According to PBE, an anti-CdI2-type dititanium monoxide(10-10) slab (P-3m1) (7.7 Å slab) has an electron work function of 3.6 eV.

According to r2SCAN, S replacing N (site 5 of 5) in Ta4W2CN5 (Pm) (substituted fraction x = 1/10) has a DOS near EF (about ±0.4 eV) of 0.306 states/eV per atom.

According to PBEsol, a KCu3S2(1 0 0) slab (C2/m) (19.8 Å slab) has an IP of 3.5 eV.

According to SevenNet-l3i5+D3(BJ) (machine-learned potential), LaYI6 (R3) has a shear modulus (VRH average) of 5.35 GPa, a VRH-averaged elastic modulus E of 13.86 GPa, a highest zone-center phonon frequency of the computed cell of 156.5 cm-1, a ΔE_mix vs. R-3 YI3 and R-3 LaI3 of -0.554 meV atom⁻¹ and an isotropic Poisson ratio (VRH) of 0.296.

According to rev-vdW-DF2, a two-dimensional crystal of PbSi3C3Sn (R3m) (1 layer thick) has a cleaving energy of 0.5 J/m^2.

At the PBEsol level, a Co2Al3(1 0 0) slab (C2/m) (3.7 Å slab) shows an electron work function of 4.0 eV.

At the MACE-MPA-0 (machine-learned potential) level, Cu2NiSn (Pmmn) shows an atomic volume of 14 Å3/atom. Experiment gives Cu2NiSn (Fm-3m) a volume of 13.26 Å³/atom (diffraction).

At the r2SCAN level, Pd replacing Al in CsCl-type ScAl (substituted fraction x = 1/16) shows a DOS near EF (about ±0.4 eV) of 0.512 states/eV per atom.

According to PBEsol, an ordered LiTa0.5Nb0.5O3(11-20) slab (R-3) (7.7 Å slab) has an avg. NN distance rNN of 1.920 Å, a slab thickness between the outermost nuclei of 7.326 Å and a shortest nearest-neighbor distance of 1.769 Å.

According to PBEsol, an Y2Ni2Ge(1 0 0) slab (Immm) (4.1 Å slab) has a surface energy of 1.5 J/m^2.

According to PET-OMat-S+D3(BJ) (machine-learned potential), ordered GaTe0.125S0.125Se0.75 (Cm) has an atomic volume of 25 Å3/atom.

At the WC level, neutral O at an interstitial site in CoNiSi4 (R-3m) (calculated in a cell of 24 atoms) shows a DOS near EF (about ±0.4 eV) of 0.178 states/eV per atom.

According to revPBE, a (10-10)-oriented film of AuSn (t ≈ 8 Å, outermost Sn atoms replaced with Cu) has a DOS near EF (about ±0.2 eV) of 0.298 states/eV per atom.

According to HSE06@PBE, a HfSiC2(11-20) slab (P3m1) (5.0 Å slab) has a calculated minimum vertical band gap of 1.351 eV.

At the HSE06 level, a neutral O vacancy defect in a sheet of plumbous oxide (calculated in a cell of 36 atoms) shows a CBM depth below vacuum of 1.8 eV.

According to PBE+D3, a two-dimensional crystal of Al5GaSe3S3 (remark: doubtful) has a CBM depth below vacuum of 3.6 eV.

According to PBEsol, a neutral N vacancy defect (site 2 of 4) in ordered Sc0.5Al0.25In0.25N (Pmm2) (biaxially strained by -1.6% in the (001) plane (ordered-cell indices), supercell of 32 atoms, chemical potentials of the pure elements) has a formation enthalpy of 2.6 eV.

According to PBEsol0, Li8SnWO8 (P-1) (remark: doubtful: it includes the strain energy of another functional's geometry) has a ΔE_mix vs. I4/m Li4WO4 and I4/m Li4SnO4 of -71.50 meV atom⁻¹.

At the r2SCAN level, Ge substituting for Al (site 3 of 3) in In2Al3As5 (R3m) (11.1% Ge) shows a calculated largest spacing between adjacent energy levels near the Fermi level of 0.367 eV and a calculated gap between the highest occupied and lowest unoccupied levels of 0.000 eV.

According to PBEsol, a neutral B vacancy defect (site 1 of 2) in rhombohedral molybdenum diboride (24-atom supercell, Mo-rich conditions) has a formation enthalpy of 2.1 eV.

According to r²SCAN+D3(BJ), Ga6Te4SeS (Cm) has a density of 5.044 g/cm³, an avg. NN distance rNN of 2.484 Å, a lattice parameter along the a axis of 17.62 Å, a b-axis lattice constant of 3.956 Å, a cell parameter along the c axis of 10.22 Å and a conventional unit-cell parameter β of 106.0 deg.

At the PBE level, the (110) surface of 3C-SiC (F-43m) (7.7 Å film, hydrogen-capped) shows a CBM depth below vacuum of 3.1 eV.

According to PBE, a TaMoN(1 0 0) slab (P4/nmm) (4.6 Å slab) has an avg. NN distance rNN of 2.058 Å, a slab thickness between the outermost nuclei of 3.087 Å and a shortest nearest-neighbor distance of 1.995 Å.

At the HSEsol level, ordered W0.5Mo0.5S1.5Se0.5 (P3m1) shows a calculated largest spacing between adjacent energy levels near the Fermi level of 1.315 eV and a calculated gap between the highest occupied and lowest unoccupied levels of 1.315 eV.

According to r2SCAN, a LaNiBP(1 0 0) slab (P4/nmm) (12.1 Å slab) has a surface energy of 1.1 J/m^2.

According to PBEsol, SnSi2 (Fddd) has an atomic volume of 24 Å3/atom.

According to PBEsol, Se replacing F in rutile-type manganous fluoride (substituted fraction x = 1/16) (remark: doubtful) has a cell spin magnetic moment of 0.157 μB and a largest local magnetic moment (spin contribution) of 4.538 μB.

According to LDA, a two-dimensional crystal of tungsten(IV) oxide (P63/mmc) (number of layers: 3) has an IP of 6.5 eV.

According to PBE+D3, a neutral P vacancy defect in zinc-blende indium monophosphide (32-atom supercell, In-rich conditions) (remark: doubtful: it includes the strain energy of another functional's geometry) has a formation enthalpy of 2.0 eV.

At the PBEsol level, the (010) surface of Si3Ge (Cc) (13.4 Å film, hydrogen-capped) (remark: doubtful) shows a DOS near EF (about ±0.2 eV) of 0.043 states/eV per atom.

According to PET-MAD-S 1.6+D3(BJ) (machine-learned potential), a two-dimensional crystal of molybdenum sulfoselenide (P-3m1) (number of layers: 2) has a cleaving energy of 0.5 J/m^2.

At the HSE06@PBE level, an ordered CdS0.5Se0.5(11-20) slab (P3m1) (8.6 Å slab) shows a calculated bandgap of 2.5 eV.